DFT results

[DFT-PBEsol] HfNbCN (P3m1, #156): average volume per atom = 11.2 Å^3/atom
[DFT (LDA)] B20-type manganese monogermanide(001) slab, 4.8-Å-thick slab (remark: doubtful: it includes the strain energy of another functional's geometry): specific surface energy = 1.74 J m-2
[DFT-PBE] AlN (F-43m): average volume per atom = 10.7 Å^3/atom [measured: AlN (P63mc): volume 10.43 Å³/atom (diffraction)]
[DFT-PBE] Au2SnTe3 (Imm2): DOS within ~0.2 eV of EF = 0.248 states/eV per atom
[DFT-HSE06] LuInTa2O8 (P2, #3): computed bandgap = 5.31 eV
[EAM (force field)] ZrTa(010) slab (Cmmm, #65), 9.5-Å-thick slab: specific surface energy = 1.59 J m-2
[revPBE] Ti3CN2 (P-3m1), neutral Ti vacancy (next to 3 C and 3 N), 24-atom cell: DOS within ~0.4 eV of EF = 0.252 states/eV per atom
[HSE06@PBE] SnGeSi2O8 (C2): computed bandgap = 5.25 eV
[HSE06@PBE] boron nitride (BN) (P-6m2, #187), two-dimensional crystal, 2-layer slab (remark: doubtful): CBM depth below vacuum = 0.96 eV [measured: BN (cubic, F-43m): electron affinity -0.3 eV]
[DFT-r2SCAN] SnBi2Te4, two-dimensional crystal: CBM depth below vacuum = 4.17 eV
[DFT (LDA)] KHg2(110) slab (Imma, #74), 10.8-Å-thick slab (remark: doubtful: it includes the strain energy of another functional's geometry): specific surface energy = 0.43 J m-2
[DFT-r2SCAN] Hf3NbC4 (R-3m, #166), neutral vacancy on the Nb sublattice (VNb), 32-atom supercell, elemental reference states: E_f = 7.53 eV
[PET-OMAD-S (machine-learned potential)] In6P4AsSb (Cm): bulk modulus = 57 GPa
[r2SCAN+D3(BJ)] Sn3Se2S4 (P-1, #2), two-dimensional crystal, 1 monolayer: enthalpy of formation = -0.46 eV/atom
[DFT-PBE] HgZnS2 (P3m1), (11-20) surface, 6.0 Å film: specific surface energy = 0.20 J m-2
[PBE+rVV10L] diamond-cubic germanium(111) slab, 19.7 Å thick hydrogen-passivated film: ionization potential (IP) = 4.37 eV